DFT results

Compound, Space group, System, observed, Theory, Remark, Result
tetragonal Co₂Pd₂Cu, I4mm, -, -, PBEsol, -, longitudinal speed of sound in a polycrystal 5.403 km/s; transverse speed of sound in a polycrystal 2.723 km/s; elastic Debye temperature 393.1 K
tetragonal TiAu₆Zn, P4/mmm, -, -, r2SCAN, doubtful: it relaxed to a cell whose proportions differ from the given one's by over 8%, volume 17.1 Å³/atom
In2Al2P3Sb, Cm, -, -, HSE06, -, transverse speed of sound in a polycrystal 3.010 km/s; elastic Debye temperature 341.9 K
W4Mo3, I4/mmm, -, -, EAM (force field), -, lowest optical phonon at the zone centre (negative if imaginary) 76.35 cm⁻¹
V7Cr, I4/mmm, -, -, HSE12s, -, density of states within about 0.2 eV of the Fermi level 1.230 states/eV per atom
tetragonal ScTiHf₂Pd₁₂, I4/mmm, -1.5% [100] uniaxial strain, -, SOGGA, -, "density of states within about 0.4 eV of the Fermi level 0.192 states/eV per atom; energy relative to the unstrained cell 3.036 meV/atom; uniaxial stress, positive in tension -4.441 GPa"
orthorhombic Au₂CuAlTe₄, Aem2, -, -, rMS-RPBEl, -, density of states within about 0.4 eV of the Fermi level 0.521 states/eV per atom
6H-SiC, P63mc, -, "band gap = 3.0 eV (6H, 300 K)", HLE17, -, calculated band gap 2.89 eV
trigonal Pb₃Au₂Zn₂P₄, P3̄m1, -, -, HSE12s, -, density of states within about 0.4 eV of the Fermi level 0.155 states/eV per atom
tetragonal Co₂Rh₅Pt, I4/mmm, -, -, r2SCAN, -, net moment 0.86 μB/atom
cubic Mg₂Ta₂O₇, Fd3̄m, -, -, vdW-DF2, -, energy of formation -3.08 eV/atom
CH2ClI, Pna21, -, -, r²SCAN+D4, -, hole mass (harmonic mean over directions) 2.711 m_e
tetragonal IrPd₂, I4/mmm, -, -, r2SCAN, -, lattice constant a 2.756 Å; lattice constant c 11.61 Å; density 15.25 g/cm³; mean distance to the nearest neighbour 2.720 Å; shortest distance from Ir to its first shell of neighbours 2.720 Å; longest distance from Ir to its first shell of neighbours 2.756 Å
tetragonal K₂CuAuI₆, I4/mmm, -, -, AM05, -, calculated band gap 0.66 eV
cubic CsPbBr₃, Pm3̄m, +1% [110] uniaxial strain, "unstrained CsPbBr3 (Pnma): hole mass = 0.24 m_e (single crystal, angle-resolved photoelectron spectroscopy)", LDA, -, "hole mass (harmonic mean over directions) 0.106 m_e; energy relative to the unstrained cell 0.155 meV/atom; uniaxial stress, positive in tension 0.131 GPa"
orthorhombic Cu₂HgPbS₂Se₂, Fmm2, -, -, PBEsol, -, energy of formation -0.20 eV/atom